Q: What does AM05 give for hexagonal ordered MnSe$_{0.5}$Te$_{0.5}$ (#187)?
A: The mean carrier speed at the Fermi energy is 3.275 10⁵ m/s and the highest spin moment of any atom is 3.773 μB.

Task: estimate the r²SCAN result for simple cubic tin (at 0.5 GPa) (remark: doubtful).
Answer: mean carrier speed at the Fermi energy 13.72 10⁵ m/s

Task: estimate the GGA-PBE result for B2 HfCo (Pm-3m) (remark: not the ground state).
Answer: mean carrier speed at the Fermi energy 4.925 10⁵ m/s

Q: What does LDA give for cubic TiTaRu$_2$ (#225)?
A: The mean carrier speed at the Fermi energy is 3.520 10⁵ m/s.

Task: estimate the LDA result for WMoN2 (P3m1) (remark: doubtful: the k-mesh, or the interpolation on it, may be too coarse).
Answer: mean carrier speed at the Fermi energy 3.802 10⁵ m/s

Task: estimate the vdW-DF-C09 result for cubic Au$_3$Cd (#221) (at 6 GPa) (remark: doubtful).
Answer: mean carrier speed at the Fermi energy 11.58 10⁵ m/s

Q: What does r²SCAN+D3(BJ) give for hexagonal BePbN$_2$ (#187)?
A: The mean carrier speed at the Fermi energy is 2.429 10⁵ m/s.

Task: estimate the GGA-PBEsol result for monoclinic MnFeCo$_2$ (#10) (-1.2% biaxial strain in the (010) plane).
Answer: mean carrier speed at the Fermi energy 2.201 10⁵ m/s, spin polarization near E$_F$ 4.19 %, highest spin moment of any atom 2.333 μB, total energy per atom referenced to zero strain 3.779 meV per atom and average in-plane normal stress (+ tensile, − compressive) -4.285 GPa

Q: What does GGA-PBE give for BaY2Zr (P-6m2) (remark: doubtful)?
A: The mean carrier speed at the Fermi energy is 2.400 10⁵ m/s.

Task: estimate the GGA-PBEsol result for Cu3Au-type Ni$_3$Pt (remark: doubtful).
Answer: mean carrier speed at the Fermi energy 2.403 10⁵ m/s

Task: estimate the revTPSS result for trigonal HfMoN$_2$ (#164) (remark: doubtful).
Answer: mean carrier speed at the Fermi energy 3.507 10⁵ m/s

Q: What does r²SCAN give for hexagonal AuAg$_2$Bi (#187) (remark: doubtful)?
A: The mean carrier speed at the Fermi energy is 9.552 10⁵ m/s.

Q: What does MS2 give for cubic MnPd$_2$Li (#225) (on the lattice of MnPd2Sb) (remark: doubtful)?
A: The mean carrier speed at the Fermi energy is 8.493 10⁵ m/s.

Task: estimate the revTPSS result for CsCl-type CoTi.
Answer: mean carrier speed at the Fermi energy 3.949 10⁵ m/s and highest spin moment of any atom 1.007 μB

Q: What does GGA-PBE give for monoclinic ZrNbMo$_2$ (#10) (remark: doubtful)?
A: The mean carrier speed at the Fermi energy is 4.270 10⁵ m/s.

Task: estimate the GGA-PBEsol result for RbI3 (I4/mmm).
Answer: mean carrier speed at the Fermi energy 4.825 10⁵ m/s

Q: What does GGA-PBEsol give for orthorhombic Mo$_2$RhPt (#25) (+1.6% biaxial strain in the (100) plane, other dimensions held) (remark: doubtful)?
A: The mean carrier speed at the Fermi energy is 4.004 10⁵ m/s.

Q: What does GGA-PBEsol give for rhombohedral ordered Mg$_{0.5}$Hg$_{0.5}$Se (#166)?
A: The mean carrier speed at the Fermi energy is 3.538 10⁵ m/s.

Q: What does GGA-PBE give for CoPd (Pm-3m) (remark: doubtful)?
A: The mean carrier speed at the Fermi energy is 2.396 10⁵ m/s.

Q: What does GGA-PBE give for InGaBi2 (P-4m2)?
A: The mean carrier speed at the Fermi energy is 6.347 10⁵ m/s.

Q: What does LDA (VWN) give for B2 IrTi (remark: doubtful)?
A: The mean carrier speed at the Fermi energy is 2.857 10⁵ m/s.

Q: What does PBE+D3(BJ) give for trigonal InAlNSb (#156) (remark: doubtful)?
A: The mean carrier speed at the Fermi energy is 4.003 10⁵ m/s.

Q: What does GGA-PBEsol give for full-Heusler Co$_2$FeAl?
A: The mean carrier speed at the Fermi energy is 5.891 10⁵ m/s, the highest spin moment of any atom is 2.683 μB and the structural energy difference relative to the Cmcm form is -25.80 meV per atom.
As measured, CoFe0.5Al0.5 (Pm-3m) has an ordered moment of 2.68 μB (film, 10 nm, for Fe, 300 K, XMCD sum rules).

Task: estimate the LDA (VWN) result for MnTe (P63/mmc).
Answer: mean carrier speed at the Fermi energy 3.012 10⁵ m/s and highest spin moment of any atom 3.670 μB
In experiments on it, the ordered moment is 5 μB (NiAs type, for Mn).